With optB88-vdW, we obtain for LuNb2Al4 (I4/mmm) a density of states within about 0.2 eV of the Fermi energy of 0.492 states/eV per atom.
When WSSe (P3m1) is measured, the optical gap is 1.9 eV (film, 1 layer, 0 K, photoluminescence). With r2SCAN+D3(BJ), we obtain for WSSe (Pm) a calculated electronic band gap of 1.03 eV.
Calculations on Hf2CAs (P6_3/mmc) (-1% equibiaxial strain in (0001)) with PET-MAD-S 1.6 (machine-learned potential) yield a cell volume per atom of 15.5 Å^3/atom.
Measurements on unstrained SrN6 (Fddd) find a bulk modulus of 26 GPa. With DFT-PBEsol, we obtain for SrN6 (P21/m) (on the lattice of BaN6) a compression modulus of 18 GPa.
Calculations on MgCd2Hg2Te5 (Imm2) with DFT-HSE06 yield a calculated direct band gap of 1.056 eV.
With DFT-PBEsol, we obtain for Pd3Tl2SeS (R3m) a formation enthalpy of -0.37 eV/atom.
Calculations on V3Se2Te4 (P3m1) (on the lattice of Mo3Se2Te4) with rev-vdW-DF2 yield a net spin moment of 0.29 μ_B/atom.
Calculations on CaEuFe4Si4 (Cmmm) (-1% equibiaxial strain in (010)) with DFT-HSE06 (remark: doubtful) yield an E(ε) − E(0) of 1.624 meV per atom and a half-trace of the in-plane stress tensor (compression negative) of -1.535 GPa.